r²SCAN run on RhZnSb (#216), (110)-oriented surface, 4.3 Å slab finished: computed energy band gap = 0.00 eV
HSEsol run on Nb5Se4 (#87), (101)-oriented surface, 12.9 Å slab finished: computed energy band gap = 0.00 eV; vs experiment: bulk Nb5Se4 (I4/m): band gap = 0 eV (a metal, no gap)
HSE run on RbCuO2 (C2/c), (100) surface, 15.9 Å film finished: computed energy band gap = 2.25 eV
HSE run on IrSb2 (#14), (010)-oriented surface, 9.8 Å slab finished: computed energy band gap = 0.00 eV; vs experiment: bulk IrSb2 (P21/c): band gap = 0.98 eV (polycrystal, from high-temperature transport measurements)
HSEsol run on Cs2NaFeH6 (#164) (remark: doubtful: the run may have ended in a false, metastable or unconverged electronic or spin state) finished: computed energy band gap = 0.00 eV
GW (G0W0 from r²SCAN) run on Ba5SrTa2N6 (#38) finished: computed energy band gap = 1.27 eV
HSE run on YMnAu4, film, in (110) orientation,, ca. 8 Å thick, outermost gold exchanged for copper finished: computed energy band gap = 0.00 eV
HSE run on Fe5Pt2PdNi2 (#47) finished: computed energy band gap = 0.00 eV
optB88-vdW run on Mg2GeSi2O8 (C2/m) finished: computed energy band gap = 3.34 eV
HSE run on TaMoSi2C4 (#156), (11-20)-oriented surface, 6.3 Å slab (remark: doubtful) finished: computed energy band gap = 0.21 eV
GGA-PBEsol run on Ir3RhIn4 (#139), (100)-oriented surface, 9.1 Å slab finished: computed energy band gap = 0.00 eV
HSE06+D3 run on BiSbS3 (C2/m) finished: computed energy band gap = 1.60 eV